First-principles data

* cubic lanthanum hexaboride (Pm-3m, cubic): vdW-DF3-opt2 C33 480 GPa, C44 92.1 GPa, C66 92.1 GPa; vs expt.: C44 = 84 GPa (single crystal, 200 K, ultrasonic)
* 1T-vanadium diselenide: vdW-DF2 C33 31.4 GPa, C44 7.5 GPa, C66 23.2 GPa
* hexagonal beryllium (P6_3/mmc, hexagonal): revPBE+D3 C33 462 GPa, C44 198 GPa, C66 169 GPa; vs expt.: C33 = 342 GPa (single crystal), C44 = 154.9 GPa (hcp, single crystal, 298 K), C66 = 132.8 GPa (hcp, 300 K)
* PdH (Fm-3m): vdW-DF-cx C33 232 GPa, C44 63.1 GPa, C66 63.1 GPa
* baryte (barium sulfate): MS2 C33 104 GPa, C44 5.2 GPa, C66 21.8 GPa
* 3R-cuprous chromite: PBE0 C33 486 GPa, C44 28.6 GPa, C66 87.0 GPa; vs expt.: C33 = 470 GPa (experimental value quoted from Aktas et al.)
* rock-salt strontia: r2SCAN C33 184 GPa, C44 55.4 GPa, C66 55.4 GPa; vs expt.: C44 = 59 GPa (cubic, single crystal, 300 K)
* TiFe (Pm-3m): LDA C33 442 GPa, C44 75.3 GPa, C66 75.3 GPa; vs expt.: C44 = 74.9 GPa (B2 (CsCl type), ultrasonic resonance and velocity)
* A15 trichromium silicide: RPBE C33 459 GPa, C44 138 GPa, C66 138 GPa; vs expt.: C44 = 129 GPa
* antigorite (Mg48Si34O147H62): revPBE+D3 C33 172 GPa, C44 65.9 GPa, C66 16.8 GPa
* orthorhombic Mn2BiO5 (Pbam, orthorhombic): AM05 C33 275 GPa, C44 81.1 GPa, C66 69.6 GPa
* tetragonal Mn2BaP2 (I4/mmm, tetragonal): rev-vdW-DF2 C33 121 GPa, C44 54.2 GPa, C66 82.4 GPa